Simulation summary

| compound | symmetry | functional | energy of formation [eV per atom] | measured |
|---|---|---|---|---|
| Pb8MnZr7O24 | Pm-3m | r2SCANh | -2.52 | - |
| Sr7Bi16TiO48 | P-31m | PBEsol | -1.40 | - |
| rocksalt europium(II) oxide | - | HSE06 | -2.74 | formation enthalpy = -607.92 kJ/mol (298 K) |
| Pd5AuIn3 | P63/mcm | r2SCAN | -0.50 | - |
| Ho2ScSiSe2 | Immm | r2SCAN | -1.64 | - |
| LaScNi2Si2 | P-3m1 | r2SCAN | -0.84 | - |
| Al2Si2O7 | C2/c | r2SCAN+rVV10 | -3.20 | Al2Si2O7 (metakaolinite): formation enthalpy = -3341 kJ/mol (298 K) |
| orthorhombic silicon(IV) sulfide | - | HSE06+D3 | -0.74 | formation enthalpy = -250 kJ/mol (298 K, thermochemical tables) |